Simulation summary

Crystal & experiment & Functional & Volume at 300 K with vibrations by a learned potential [Å³ per atom] \\
\hline
orthorhombic YAlO3 & YAlO3 (P63/mmc): volume 12.34 Å³/atom (diffraction) & a learned potential, at 300 K with vibrations, on a structure that the potential relaxed and DFT didn't & 10.18 \\